Simulation summary

According to DFT-PBE, monoclinic Lu<sub>2</sub>O<sub>3</sub> has a volume of 13.2 A^3/atom. When Lu2O3 (I213) is measured, the volume is 13.94 Å³/atom (diffraction).
According to DFT (r2SCAN), La2ZnO2Cl4 (P-4m2) has a volume of 21.5 A^3/atom.
At the DFT-PBE level, B<sub>7</sub>Ir<sub>8</sub>La<sub>2</sub> (P1, #1) shows a volume of 13.8 A^3/atom.
At the r2SCAN+rVV10 level, As<sub>2</sub>BaGa<sub>2</sub>O<sub>7</sub> (R32, #155) shows a volume of 17.0 A^3/atom.
At the DFT (r2SCAN) level, PbF3 (R-3m) shows a volume of 14.7 A^3/atom.
According to DFT (r2SCAN), ClTl (Cmcm, #63) has a volume of 30.7 A^3/atom. In experiments on ClTl (Pm-3m), the volume is 29.68 Å³/atom (diffraction).
According to r2SCAN+D4, C<sub>2</sub>H<sub>11</sub>P<sub>2</sub>O<sub>2</sub>N (P1, #1) has a volume of 10.1 A^3/atom.
According to DFT (r2SCAN), RuSiTi (Ima2, #46) has a volume of 14.1 A^3/atom. Experimentally, RuSiTi (Ima2) has a volume of 14.16 Å³/atom (diffraction).